DFT results

r²SCAN run on Ti3Bi2 in R-3m, (10-11) slab finished: E_vac − E_F = 4.13 eV
r²SCAN+rVV10 run on ScInTe3 in Cmc21 finished: magnetic moment per atom = 0.00 μ_B/atom
HSE run on LuMg2SbO6 in R3 finished: computed energy gap = 5.21 eV
r²SCAN run on Pd8ZnSb2 in R-3c finished: D_calc = 10.93 g cm⁻³, energy relative to competing phases = 28 meV per atom, cohesive energy = 3.98 eV atom⁻¹, total DOS at the Fermi energy = 0.51 per eV per atom
r²SCAN+rVV10 run on Ga4SnSb2Se in I-42m finished: G-modulus = 31 GPa, Young modulus = 79 GPa
r²SCAN run on Y24Al7WO48 in P1 (remark: the magnetic order is undecided) finished: magnetic moment per atom = 0.04 μ_B/atom
r²SCAN run on Mg3BN3 in P4/mmm finished: heat of formation = -0.99 eV atom⁻¹
r²SCAN run on Ni7Pt3 in Pmm2, Ni interstitial (Ni_i) finished: ΔV on adding one Ni atom = 18.0 Å3, Ni-induced change in net cell magnetic moment (one atom added) = 0.91 μ_B
HSE run on titanite-type CaTiGeO5 in P21/c finished: volume per atom = 12.2 Å³ per atom
r²SCAN+rVV10 run on BaAs2 in Pc, (011) slab (remark: may be polar) finished: surface energy per unit area = 0.65 J/m^2
RPBE run on Hf6CO in P-31c, (0001) slab finished: RPBE-calculated hydrogen adsorption energy ΔE_H* = -1.017 eV
r²SCAN run on Hf13Ti26C26N in P3, without spin polarization finished: computed energy gap = 0.00 eV
r²SCAN run on MnCoGe4 in I4/m, (114) slab finished: surface energy per unit area = 0.83 J/m^2
r²SCAN run on Sc2Zn3Si in Pmc21 finished: computed energy gap = 0.00 eV
r²SCAN run on NaSr4B3N6 in Im-3m finished: D_calc = 3.80 g cm⁻³, energy relative to competing phases = -60 meV per atom, cohesive energy = 5.22 eV atom⁻¹; vs experimental value: density 3.754 g/cm³ (cubic, calculated from X-ray cell)
GGA-PBEsol run on Sb3Te2 in P-3m1 finished: D_calc = 6.67 g cm⁻³, energy relative to competing phases = 3 meV per atom, total DOS at the Fermi energy = 0.05 per eV per atom
r²SCAN+rVV10 run on Cd2ZnSe3 in Cc finished: K_0 = 58 GPa
r²SCAN run on NaAsO2NH in R-3 finished: heat of formation = -1.01 eV atom⁻¹
HSE06+D3 run on AgAlTe2 in I-42d finished: computed energy gap = 2.31 eV; vs experimental value: band gap 2.27 eV (chalcopyrite, 300 K)
r²SCAN0 run on Ag8Bi7RuF32 in I4/mmm finished: heat of formation = -2.10 eV atom⁻¹
r²SCAN+rVV10 run on CoNi8 in I4/mmm, (301) slab finished: surface energy per unit area = 2.53 J/m^2
r²SCAN run on DyAuGe in P63mc finished: D_calc = 11.55 g cm⁻³, energy relative to competing phases = -99 meV per atom, total DOS at the Fermi energy = 0.12 per eV per atom
B3LYP run on KCu15Al16Se24S8 in P1 finished: volume per atom = 22.5 Å³ per atom
r²SCAN+U run on CrTiNbO6 in P42nm finished: heat of formation = -2.93 eV atom⁻¹
r²SCAN run on Pt2Ga2Al in P-3m1, O interstitial (O_i) finished: binding energy for single-O insertion = 0.80 eV, ΔV on adding one O atom = 7.9 Å3, O-induced change in net cell magnetic moment (one atom added) = 0.00 μ_B
r²SCAN run on Sr6HfO8 in Fm-3m finished: volume per atom = 17.3 Å³ per atom
r²SCAN+rVV10 run on Ga3AlO6 in P-1 finished: magnetic moment per atom = 0.00 μ_B/atom
r²SCAN+rVV10 run on HgZn3Te4 in Pmn21 finished: D_calc = 6.36 g cm⁻³, energy relative to competing phases = 9 meV per atom, cohesive energy = 2.39 eV atom⁻¹
HSE run on RbYS2 in R-3m finished: computed energy gap = 3.26 eV; vs experimental value: RbYS2 (R-3m): band gap 4.04 eV (doped, band edge in photoluminescence excitation)
HSE run on BaGd2NiO5 in Immm finished: computed energy gap = 3.58 eV
r²SCAN run on Rb16SrHg7F32 in P4/mmm finished: magnetic moment per atom = 0.00 μ_B/atom
r²SCAN run on Nb2GaC MAX phase, face: (0 0 1) finished: surface energy of the most stable (001) termination = 1.93 J/m^2, Φ_(001) (most stable termination) = 4.39 eV